DFT-HSE06 gives GdNiO3 [R-3c] (remark: doubtful: it includes the strain energy of another functional's geometry) an energy of formation of -2.29 eV per atom.
BEEF-vdW predicts that C2HgN2Te2 [No. 14] has an energy of formation of 0.39 eV per atom.
DFT-PBEsol predicts that CaRu3B2 [P6/mmm] has an energy of formation of -0.25 eV per atom.
SevenNet-0 (machine-learned potential) gives ScAg4Al [No. 216] an energy of formation of -0.10 eV per atom.
DFT-PBEsol gives W2CuNi [No. 25] an energy of formation of 0.19 eV per atom.
PET-OMat-S+D3(BJ) (machine-learned potential) gives Rh4Bi4SeS3 [No. 146] an energy of formation of -0.47 eV per atom.
DFT (LDA) gives In3TeS2 [C2/m] (remark: doubtful: it includes the strain energy of another functional's geometry) an energy of formation of -0.47 eV per atom.
DFT-PBEsol predicts that CsAu3Te2 [No. 164] (remark: doubtful: two programs disagree under PBEsol) has an energy of formation of -0.30 eV per atom.
DFT-PBEsol predicts that TaRe2MoP4 [No. 156] has an energy of formation of -0.53 eV per atom.
MS2 predicts that Hf4GaSi [I422] (remark: doubtful: it includes the strain energy of another functional's geometry) has an energy of formation of -0.57 eV per atom.
DFT-PBEsol predicts that Sr4Mn4Sn3Ge [No. 107] (remark: not the ground state) has an energy of formation of -0.20 eV per atom.
DFT-r2SCAN predicts that Na2MgTiTe4 [P2/m] has an energy of formation of -0.97 eV per atom.
PET-MAD-S 1.6 (machine-learned potential) predicts that PdIr2Si2 [No. 164] has an energy of formation of -0.59 eV per atom.
MS0 gives ordered PtGe0.5Si0.5 [No. 31] an energy of formation of -0.59 eV per atom.
optB88-vdW gives BaMnSn [No. 129] (remark: doubtful: it includes the strain energy of another functional's geometry) an energy of formation of -0.27 eV per atom.
DFT (LDA) predicts that TiTaNiAu [No. 99] has an energy of formation of -0.34 eV per atom.
PET-OMat-S (machine-learned potential) predicts that HfRh2Al [No. 225] has an energy of formation of -1.01 eV per atom.
DFT-r2SCAN predicts that In4GaAs5 [Imm2] has an energy of formation of -0.39 eV per atom.
optB86b-vdW predicts that Mo2Si [No. 140] (remark: doubtful: it includes the strain energy of another functional's geometry) has an energy of formation of -0.29 eV per atom.
PBEsol+D3(BJ) predicts that SrHg2As2 [R-3m] (remark: doubtful: it includes the strain energy of another functional's geometry) has an energy of formation of -0.32 eV per atom.
DFT-r2SCAN gives Ca2Rh3Cu2B4 [Fmmm] an energy of formation of -0.30 eV per atom.
DFT-HSE06 gives Al3PAsSb [No. 8] an energy of formation of -0.52 eV per atom.
DFT-HSE06 predicts that V2Ir3Ga [No. 123] has an energy of formation of -0.61 eV per atom.
PET-OMat-S (machine-learned potential) predicts that Sn4CdTe5 [No. 87] has an energy of formation of -0.30 eV per atom.
DFT-r2SCAN gives La2In2TeSe3 [Pm] an energy of formation of -1.52 eV per atom.
RPA@r2SCAN predicts that VZrSnSe6 [R3] has an energy of formation of -0.81 eV per atom.
DFT (LDA) predicts that LaSc2Al3 [P4/mmm] has an energy of formation of -0.44 eV per atom.
r2SCAN+D3(BJ) predicts that CaTaN2 [No. 166] has an energy of formation of -1.51 eV per atom. Measurements on it find a formation enthalpy of -643.7 kJ/mol, or -1.668 eV/atom (powder, high-temperature oxide melt drop solution calorimetry).
SevenNet-l3i5 (machine-learned potential) predicts that RuCuP [No. 216] has an energy of formation of -0.19 eV per atom.
PET-OMAD-S (machine-learned potential) predicts that Ag3SbTe3 [No. 161] has an energy of formation of 0.01 eV per atom.
DFT-PBEsol gives lithium selenoindate [No. 141] an energy of formation of -0.77 eV per atom.
DFT-PBEsol gives Cd2Sn4Se5Te [P3m1] an energy of formation of -0.41 eV per atom.